| compound | symmetry | expt. | method | result |
|---|---|---|---|---|
| vanadium(V) sulfide | P-3m1, #164 | - | r²SCAN+rVV10 | magnetic moment 0.1 Bohr magnetons per atom |
| silver monoiodide | Fm-3m, #225 | AgI (P6mm): volume 34.45 Å³/atom (diffraction) | HSE06+D3 | volume per atom 27 Å^3/atom |
| CuBeAlO₃ | R-3m, #166 | - | DFT-r2SCAN | formation energy from the elements -2.5 eV per atom |
| TaZn2Al | P4/mmm | - | DFT-r2SCAN | bulk modulus K 145 GPa |